vanadium(IV) oxide(R), (110)-plane biaxial strain: +2.4%; PBE+rVV10L; density of states within about 0.2 eV of the Fermi energy 0.545 states/eV per atom; spin polarization near the Fermi level 98.24 %; maximum spin magnetic moment on a single atom 1.091 μ_B
Ge₂O₈SiZr in C2, (001)-plane biaxial strain: +3%; SevenNet-l3i5 (machine-learned potential); strain energy 2.601 meV per atom; mean in-plane normal stress in the tension-positive convention 0.746 GPa
Fe₃Sn in P6₃/mmc, magnetic ordering: ferromagnetic; DFT-r2SCAN; density of states within about 0.2 eV of the Fermi energy 0.527 states/eV per atom; spin polarization near the Fermi level -29.95 %; maximum spin magnetic moment on a single atom 2.617 μ_B [measured: Fe3Sn (P63/mmc): ordered moment 2.27 μB (single crystal, for Fe, 2 K, SQUID saturation magnetisation per Fe)]
CaO₂RhS in P4/mmm; MACE-MPA-0 (machine-learned potential); lowest q = 0 optical phonon frequency ν_opt (minus sign if imaginary) -286.7 cm^-1